[HSE06] rhombohedral F6 Li2 Mo1 Na1 (R-3, #148), uniaxially strained by -3% along [0001]: a-axis lattice constant = 5.373 Å, length of lattice vector c = 14.46 Å, calculated density = 3.399 g/cm3, mean distance to the closest neighbouring atom = 1.928 Å, minimum distance from F to its nearest neighbors = 1.868 Å, distance from F to its farthest first-shell neighbor = 2.436 Å
[r²SCAN] monoclinic B1 Ca2 Co2 Si1 (C2/m, #12): a-axis lattice constant = 7.162 Å, b = 9.054 Å, length of lattice vector c = 3.908 Å, calculated density = 3.706 g/cm3, mean distance to the closest neighbouring atom = 2.166 Å, mean interatomic distance between boron and its 2 nearest neighbouring atoms = 1.811 Å
[r²SCAN] orthorhombic As1 Ca1 Pd2 Si1 (Fmm2, #42) (remark: doubtful: the k-mesh, or the interpolation on it, may be too coarse): a-axis lattice constant = 5.921 Å, b = 5.951 Å
[r2SCAN+D3(BJ)] monoclinic ordered Hf₀.₅Ti₀.₅Se₂ (P2/m, #10), pressure: 4 GPa: a-axis lattice constant = 5.790 Å, b = 3.587 Å, length of lattice vector c = 6.214 Å, calculated density = 6.978 g/cm3, mean distance to the closest neighbouring atom = 2.558 Å, minimum distance from Hf to its nearest neighbors = 2.617 Å
[HSE06] triclinic Cd1 Mg2 S2 Se4 Zn3 (P1, #1), -1.5% equibiaxial strain in (100): a-axis lattice constant = 6.738 Å, b = 6.937 Å, length of lattice vector c = 6.957 Å, calculated density = 4.342 g/cm3, mean distance to the closest neighbouring atom = 2.410 Å, minimum distance from Mg to its nearest neighbors = 2.418 Å
[HSE06] trigonal K6 O2 S1 (P-31m, #162), pressure: 3 GPa: a-axis lattice constant = 6.781 Å, length of lattice vector c = 6.074 Å, calculated density = 2.050 g/cm3, mean distance to the closest neighbouring atom = 2.588 Å, minimum distance from K to its nearest neighbors = 2.532 Å, distance from K to its farthest first-shell neighbor = 2.532 Å
[r²SCAN] trigonal C4 Nb1 Si2 W1 (P3m1, #156): a-axis lattice constant = 3.146 Å, length of lattice vector c = 11.06 Å, calculated density = 6.673 g/cm3, mean distance to the closest neighbouring atom = 1.938 Å
[r²SCAN] tetragonal Ba4 Ge1 P1 (P4/mmm, #123): a-axis lattice constant = 5.559 Å, length of lattice vector c = 7.834 Å, calculated density = 4.478 g/cm3, mean distance to the closest neighbouring atom = 3.381 Å, mean interatomic distance between phosphorus and its 8 nearest neighbouring atoms = 3.371 Å
[r²SCAN] cubic Nb3 Sb1 (Pm-3n, #223): a-axis lattice constant = 5.278 Å, calculated density = 9.046 g/cm3, mean distance to the closest neighbouring atom = 2.717 Å, mean interatomic distance between antimony and its 12 nearest neighbouring atoms = 2.950 Å; vs experiment: a = 5.254 Å (50 K), density = 9.126 g/cm³ (β-W)
[r²SCAN] layered perovskite K₂ZnF₄: a-axis lattice constant = 4.048 Å, length of lattice vector c = 13.05 Å, calculated density = 3.408 g/cm3, mean distance to the closest neighbouring atom = 2.191 Å; vs experiment: a = 4.058, c = 13.109 Å (K2NiF4 type)
[r²SCAN] β-Ga₂O₃: a-axis lattice constant = 12.28 Å, b = 3.048 Å, length of lattice vector c = 5.828 Å, calculated density = 5.877 g/cm3, mean distance to the closest neighbouring atom = 1.868 Å, ∠(a, c) of the conventional cell = 103.8 °; vs experiment: a = 12.21, b = 3.04, c = 5.8 Å (monoclinic beta, on the paper's own axes), density = 5.88 g/cm³ (beta)
[r²SCAN] LiCdInSe3 (Cm), +2.4% biaxial strain in the (001) plane: a-axis lattice constant = 14.43 Å, b = 4.337 Å, length of lattice vector c = 5.852 Å, calculated density = 4.718 g/cm3, mean distance to the closest neighbouring atom = 2.581 Å, minimum distance from Se to its nearest neighbors = 2.526 Å
[r²SCAN] cubic Cu4 Mg1 Sc1 (F-43m, #216), uniaxially strained by -2% along [111]: a-axis lattice constant = 6.978 Å, calculated density = 6.324 g/cm3, mean distance to the closest neighbouring atom = 2.576 Å, minimum distance from Cu to its nearest neighbors = 2.438 Å, distance from Cu to its farthest first-shell neighbor = 2.499 Å, average transverse strain = 0.490 %
[r²SCAN] tetragonal ordered TlCd₀.₅Zn₀.₅F₃ (P4/mmm, #123), pressure: 6 GPa: a-axis lattice constant = 4.203 Å, length of lattice vector c = 8.269 Å, calculated density = 7.963 g/cm3, mean distance to the closest neighbouring atom = 2.202 Å, minimum distance from F to its nearest neighbors = 1.915 Å, distance from F to its farthest first-shell neighbor = 2.102 Å
[r²SCAN] Mn4Fe2GeSi (P-4m2), at 8 GPa (remark: doubtful): a-axis lattice constant = 3.981 Å, length of lattice vector c = 5.644 Å, calculated density = 8.024 g/cm3, mean distance to the closest neighbouring atom = 2.432 Å, minimum distance from Fe to its nearest neighbors = 2.426 Å, distance from Fe to its farthest first-shell neighbor = 2.874 Å
[r²SCAN] tetragonal Mo1 Pt1 Rh1 (I4mm, #107): a-axis lattice constant = 2.748 Å, length of lattice vector c = 11.71 Å, calculated density = 14.79 g/cm3, mean distance to the closest neighbouring atom = 2.689 Å
[HSE06] GaScIn2N4 (Cm), +2% biaxial strain in the (100) plane: a-axis lattice constant = 10.44 Å, b = 3.259 Å, length of lattice vector c = 5.637 Å, calculated density = 7.048 g/cm3, mean distance to the closest neighbouring atom = 2.209 Å, minimum distance from N to its nearest neighbors = 2.151 Å
[PBEsol] rhombohedral ordered Na₀.₅Li₀.₅SnCl₃ (R3, #146): a-axis lattice constant = 7.037 Å, length of lattice vector c = 18.29 Å, calculated density = 3.049 g/cm3, mean distance to the closest neighbouring atom = 2.617 Å
[r²SCAN] rhombohedral Au1 Ir3 (R-3m, #166), +1% equibiaxial strain in (0001): a-axis lattice constant = 2.785 Å, length of lattice vector c = 27.07 Å, calculated density = 21.20 g/cm3, mean distance to the closest neighbouring atom = 2.704 Å, minimum distance from Ir to its nearest neighbors = 2.677 Å, distance from Ir to its farthest first-shell neighbor = 2.865 Å
[r²SCAN] trigonal Ca1 Mg2 O8 P2 (P-3, #147): a-axis lattice constant = 5.152 Å, length of lattice vector c = 7.575 Å, calculated density = 2.657 g/cm3, mean distance to the closest neighbouring atom = 1.654 Å
[r²SCAN] tetragonal O6 Sc2 Sr3 (I4/mmm, #139): a-axis lattice constant = 4.057 Å, length of lattice vector c = 20.07 Å, calculated density = 4.513 g/cm3, mean distance to the closest neighbouring atom = 2.137 Å, minimum distance from Sr to its nearest neighbors = 2.412 Å, distance from Sr to its farthest first-shell neighbor = 2.619 Å
[r²SCAN] hexagonal Ru1 Y1 (P6₃/mmc, #194): a-axis lattice constant = 4.707 Å, length of lattice vector c = 4.784 Å, calculated density = 6.872 g/cm3, mean distance to the closest neighbouring atom = 2.681 Å
[r²SCAN] cubic PbMoO₃: a-axis lattice constant = 3.995 Å, calculated density = 9.148 g/cm3, mean distance to the closest neighbouring atom = 2.163 Å, mean interatomic distance between lead and its 12 nearest neighbouring atoms = 2.825 Å; vs experiment: a = 3.999 Å (neutron powder diffraction at room temperature)
[HSE06] kesterite Ag₂ZnSnS₄, pressure: 8 GPa: a-axis lattice constant = 5.679 Å, length of lattice vector c = 10.38 Å, calculated density = 5.241 g/cm3, mean distance to the closest neighbouring atom = 2.333 Å, minimum distance from Sn to its nearest neighbors = 2.360 Å, distance from Sn to its farthest first-shell neighbor = 2.360 Å; vs experiment: Ag2ZnSnS4 (pirquitasite, I-4) at ambient pressure: a = 5.786, c = 10.829 Å (X-ray diffraction), density = 4.822 g/cm³ (X-ray density, natural mineral)
[r²SCAN] monoclinic Cd4 Hg2 S1 Se4 Te1 (Cm, #8): a-axis lattice constant = 16.13 Å, b = 4.376 Å, length of lattice vector c = 10.39 Å, calculated density = 6.233 g/cm3, mean distance to the closest neighbouring atom = 2.642 Å, ∠(a, c) of the conventional cell = 105.6 °
[r²SCAN] monoclinic Au1 O2 Sr1 (C2/m, #12): a-axis lattice constant = 7.103 Å, b = 9.863 Å, length of lattice vector c = 3.628 Å, calculated density = 8.273 g/cm3, mean distance to the closest neighbouring atom = 2.166 Å, ∠(a, c) of the conventional cell = 90.06 °
[r²SCAN] monoclinic ordered Y₃Al₀.₅Ga₀.₅Se₂ (C2/m, #12): a-axis lattice constant = 7.083 Å, b = 12.76 Å, length of lattice vector c = 7.091 Å, calculated density = 5.259 g/cm3, mean distance to the closest neighbouring atom = 2.900 Å, ∠(a, c) of the conventional cell = 111.2 °
[r²SCAN] rhombohedral ordered Si₀.₅Ge₀.₃Sn₀.₂ (R3m, #160), pressure: 1 GPa: a-axis lattice constant = 4.036 Å, length of lattice vector c = 49.58 Å, calculated density = 4.243 g/cm3, mean distance to the closest neighbouring atom = 2.423 Å, minimum distance from Ge to its nearest neighbors = 2.390 Å, distance from Ge to its farthest first-shell neighbor = 2.635 Å
[r²SCAN] fcc Ca (Fm-3m): a-axis lattice constant = 5.575 Å, calculated density = 1.537 g/cm3, mean distance to the closest neighbouring atom = 3.942 Å, minimum distance from Ca to any other atom = 3.942 Å; vs experiment: a = 5.58 Å, density = 1.54 g/cm³ (fcc, 293 K, macroscopic)
[r²SCAN] Na2Pb2S3 (C2/m), +1.5% uniaxial strain along [001]: a-axis lattice constant = 14.03 Å, b = 4.296 Å, length of lattice vector c = 7.200 Å, calculated density = 4.559 g/cm3, mean distance to the closest neighbouring atom = 2.688 Å, minimum distance from S to its nearest neighbors = 2.674 Å
[r2SCAN+D3(BJ)] alpha-MgCl2 (R-3m): a-axis lattice constant = 3.608 Å, length of lattice vector c = 17.42 Å, calculated density = 2.415 g/cm3, mean distance to the closest neighbouring atom = 2.491 Å; vs experiment: a = 3.635, c = 17.608 Å (295 K, synchrotron powder X-ray diffraction), density = 2.32 g/cm³ (hexagonal, 298 K)
[r²SCAN] 6H-ZnS, pressure: 3 GPa: a-axis lattice constant = 3.764 Å, length of lattice vector c = 18.48 Å, calculated density = 4.283 g/cm3, mean distance to the closest neighbouring atom = 2.306 Å, minimum distance from S to its nearest neighbors = 2.305 Å, distance from S to its farthest first-shell neighbor = 2.310 Å; vs experiment: ZnS (6H, P63mc) at ambient pressure: a = 3.821, c = 18.73 Å, density = 4.099 g/cm³